Calculated properties

| crystal | symmetry | experimental value | functional | result |
|---|---|---|---|---|
| Ag2TaNbO6 | P21212 | - | HSE | theoretical band-gap energy 3.2 eV |
| tetragonal BaMg4Sn3 | P4/mmm | - | r²SCAN | ΔHf -0.5 eV/atom |
| rhombohedral In6Ga3Sn | R32 | - | r²SCAN | DOS at the Fermi level (SOC included) 0.37 per eV per atom |
| orthorhombic Sc6MnCo5 | Immm | - | r²SCAN | Sc 3d electron count per atom (filled states) 2.0; occupied Sc 3d band centre relative to EF -1.65 eV; Mn 3d electron count per atom (filled states) 5.6; occupied Mn 3d band centre relative to EF -3.01 eV; Co 3d electron count per atom (filled states) 7.9; occupied Co 3d band centre relative to EF -1.67 eV |
| rhombohedral Rb3UPu3S8 | R-3m | - | r2SCAN+rVV10 | m(U) 1.94 μB; m(Pu) 4.74 μB |
| orthorhombic ScWMo2 | Imm2 | - | r²SCAN | volume-normalised absorption cross-section of a small spherical particle in water over 400–700 nm 11 μm²/μm³; volume-normalised absorption cross-section of a small spherical particle in water over 700–1350 nm 3.6 μm²/μm³ |
| orthorhombic LiLa4CoO8 | Cmmm | - | r2SCAN + SOC | magnetic anisotropy energy density 0.0008 MJ/m³; anisotropy energy E_ani 0.0009 meV per magnetic atom |
| scheelite-type LuVO4 | I41/a | LuVO4 (I41/amd): band gap = 3.76 eV (optical absorption) | GW (G0W0 from r2SCAN) | theoretical band-gap energy 4.5 eV |
| tetragonal BaPdZn2Ga | P4/mmm | - | r²SCAN | maximum ρλ over the transport axes 20.9 ×10⁻¹⁶ Ω m²; spin polarization P of the electric current 2 % |
| tetragonal TiFeAl5 | P4/mmm | - | r²SCAN | ΔHf -0.3 eV/atom |
| Rb3Ru2Br9 | P63/mmc | - | r2SCAN+rVV10 | Rb 4p electron count per atom (filled states) 6.0; Rb 4p-band center vs. VBM (occupied states) -10.14 eV; Ru 4d electron count per atom (filled states) 6.8; Ru 4d-band center vs. VBM (occupied states) -2.19 eV; Br 4p electron count per atom (filled states) 5.4; Br 4p-band center vs. VBM (occupied states) -2.59 eV |
| hexagonal Ti4InC2Te | P-6m2 | - | r²SCAN | bulk modulus 139 GPa |
| orthorhombic SbAsTe3 | Pnma | - | r2SCAN+rVV10 | absolute value of eQV_zz/h at the arsenic nucleus 19.2 MHz; highest NQR transition frequency for As 10.4 MHz |
| monoclinic Ti8Mo2Fe | C2/m | - | r²SCAN | maximum ρλ over the transport axes 26.5 ×10⁻¹⁶ Ω m²; spin polarization P of the electric current 14 % |
| monoclinic MnGeOSe | P21/c | - | r²SCAN | E above hull 176 meV/atom; cohesive energy (E_coh) 4.10 eV/atom; mass density 4.87 g/cm3 |
| tetragonal NaBiCu2O4 | P4/nmm | - | r2SCAN shifted to the HSE06 gap | ordinary-ray index of refraction at a wavelength of 589 nm 2.64; nc(589 nm) 2.03 |
| triclinic CdC2O2N2H6I2 | P-1 | - | r2SCAN+rVV10 | stiffness coefficient c45 -1.6 GPa; stiffness coefficient c46 -0.7 GPa; stiffness coefficient c56 3.2 GPa |
| trigonal Ce2H2ICl3 | P3m1 | - | r2SCAN+rVV10 | bulk modulus divided by modulus of rigidity 1.63; longitudinal speed of sound 3.28 km s⁻¹; vt 1.91 km s⁻¹; mean sound velocity vm 2.12 km s⁻¹; characteristic Debye temperature Θ 219 K; κ_min 0.48 W/m·K |
| orthorhombic Ba2Rh2Zn | Immm | - | r²SCAN | volume-normalised absorption cross-section of a small spherical particle in water over 400–700 nm 16 μm²/μm³; volume-normalised absorption cross-section of a small spherical particle in water over 700–1350 nm 5.6 μm²/μm³ |
| rhombohedral La2CoAlO6 | R-3 | - | r2SCAN+U shifted to the HSE06 gap | n∞ 2.16; high-frequency dielectric constant ε∞ 4.67; index of refraction at 589 nm 2.21; optical birefringence (λ → ∞) 0.019; optical birefringence at 589 nm 0.021; Abbe's number 30 |
| V2PTe2 | R-3m | - | r2SCAN+rVV10 | V 3d contribution to N(EF) in states per eV per V atom 0.70; P 3p contribution to N(EF) in states per eV per P atom 0.092; Te 5s contribution to N(EF) in states per eV per Te atom 0.004; Te 5p contribution to N(EF) in states per eV per Te atom 0.22 |
| monoclinic K2H2P2O6·2H2O | P21/c | - | r²SCAN | r2SCAN band gap before spin-orbit correction 5.89 eV |
| orthorhombic Mg2NiPt | Cmmm | - | r²SCAN | electronic DOS at the Fermi energy 0.24 per eV per atom |
| orthorhombic CaLaIr | Pnma | - | r²SCAN | average net Bader charge per Ca atom 1.29 e; average net Bader charge per La atom 1.09 e; average net Bader charge per Ir atom -2.38 e |